Simulation summary

vdW-DF-cx gives MnPtO4 (P-1, #2) a cell volume per atom of 11.0 Å3/atom. DFT (PBEsol) predicts that SrBePH (P3m1, #156) has a cell volume per atom of 14.7 Å3/atom. PET-OMat-S (machine-learned potential) predicts that CsRb2MgBr5 (Immm, #71) has a cell volume per atom of 38.9 Å3/atom. BLYP gives ZnY2GeO6 (R-3) a cell volume per atom of 12.3 Å3/atom. r2SCAN meta-GGA gives Sr2Sc2O5 (C2/m) a cell volume per atom of 14.7 Å3/atom. HSEsol predicts that CsK2ScP2O8 (P-3m1, #164) (-2.4% [11-20] uniaxial strain) has a cell volume per atom of 14.3 Å3/atom. In the lab, unstrained CsK2ScP2O8 (P-3m1) shows a volume of 14.72 Å³/atom (293 K, diffraction). rVV10 gives NbIn2 (P4/mmm) a cell volume per atom of 22.4 Å3/atom. HSE06 hybrid DFT predicts that W8Hg (I4/mmm, #139) has a cell volume per atom of 16.3 Å3/atom.